Calculated properties

compound & symmetry & case & theory & remark & result & experimental value \\
\hline
δ-hafnium nitride & - & - & PBEsol & - & D(E) averaged from about 0.2 eV below to about 0.2 eV above EF 0.299 states/eV per atom; Fermi velocity averaged over the Fermi surface 10.98 10⁵ m/s; Voigt–Reuss–Hill shear modulus 173.0 GPa; elastic tensor component C12 112.9 GPa; elastic tensor component C44 127.0 GPa; transverse acoustic velocity vT in polycrystalline form 3.500 km s⁻¹ & shear modulus = 202 GPa (cubic), C12 = 119 GPa (295 K, neutron scattering), C44 = 150 GPa (295 K, neutron scattering) \\
rhombohedral ordered MgSe0.5Te0.5 & R3m & - & r²SCAN & - & elastic tensor component C33 73.31 GPa; elastic tensor component C44 13.19 GPa; VRH Poisson's ratio 0.337; longitudinal sound velocity vl (polycrystalline) 4.215 km s⁻¹; transverse acoustic velocity vT in polycrystalline form 2.091 km s⁻¹; θD from elastic constants 225.2 K & - \\
monoclinic Al3 Ga1 In2 N6 & Cm & -2.4% (001) biaxial strain & PBE0@PBE & - & calculated band-gap energy 3.27 eV & - \\
rock-salt VC & Fm-3m & - & PBEsol & - & unit-cell edge length a 4.125 Å; density 5.957 g/cc; average distance from each atom to its closest neighbor 2.062 Å & a = 4.18 Å (NaCl type), density = 5.71 g/cm³ (cubic) \\
L12 PtFe3 & - & - & MACE-MPA-0 (machine-learned potential) & - & Voigt–Reuss–Hill shear modulus 47.99 GPa; Young's modulus E in the Hill approximation 131.4 GPa; elastic tensor component C11 191.5 GPa; elastic tensor component C12 155.9 GPa; elastic tensor component C44 90.76 GPa; VRH Poisson's ratio 0.369 & - \\
orthorhombic Co5 Ir1 Ta2 & Amm2 & - & MACE-MPA-0 (machine-learned potential) & without LO-TO splitting & highest phonon wavenumber at q = 0 (without LO–TO splitting) 248 cm^-1 & - \\
orthorhombic ordered InAs0.125P0.125Sb0.75 & Imm2 & uniaxial [100] strain of +1.5%, laterally clamped & PBE & - & strain energy Es 1.598 meV/atom; stress along the uniaxial loading direction (positive for tension) 0.983 GPa & - \\
TaSe2 (tantalum diselenide) & - & free-standing 2D crystal, in-plane uniaxial ε = +2%, ⊥ shortest lattice translation & WC & - & D(E) averaged from about 0.2 eV below to about 0.2 eV above EF 0.797 states/eV per atom; strain energy Es 3.640 meV/atom; σ2D (uniaxial, tensile positive) 1.781 N/m & - \\
monoclinic C1 Hf1 N1 Ti1 & Pm & - & r²SCAN & - & D(E) averaged from about 0.4 eV below to about 0.4 eV above EF 0.288 states/eV per atom & - \\
hexagonal Al2 C1 La1 & P6_222 & - & PBE & - & density 4.813 g/cc; average distance from each atom to its closest neighbor 2.368 Å; unit-cell edge length a 5.437 Å; c 8.283 Å; mean distance d_avg of the 4 nearest atoms from the C site 2.142 Å & - \\
monoclinic ordered CuIn0.5Al0.5O2 & C2/m & uniaxial [100] strain of +1%, laterally clamped & PBE & doubtful & direction-averaged hole mass mh (harmonic mean) 3.091 m_e & - \\
NiCo2O4 & Imma & - & PBE+U & - & unit-cell edge length a 5.750 Å; unit cell dimension b 5.806 Å; c 8.307 Å & - \\
cubic Li1 Pd7 & Fm-3m & - & LDA & - & density 11.30 g/cc; average distance from each atom to its closest neighbor 2.693 Å; unit-cell edge length a 7.617 Å; mean distance d_avg of the 12 nearest atoms from the Pd site 2.693 Å & - \\
NbSe2 & - & sheet, +1.5% biaxial strain in its plane & GFN1-xTB (tight binding) & - & lowest optical-branch frequency at the BZ center (negative for an imaginary mode) 108.3 cm^-1 & - \\
GaAlAs2 & R3m & - & PBE+D3(BJ) & - & calculated band-gap energy 0.95 eV & - \\
rhombohedral NiO (nickel oxide) & R-3m & [11-20]–[1-100] shear strain: +5.4% & SCAN & - & calculated band-gap energy 2.47 eV & unstrained NiO (R-3m): band gap = 4.0 eV (powder, O K-edge x-ray emission and absorption) \\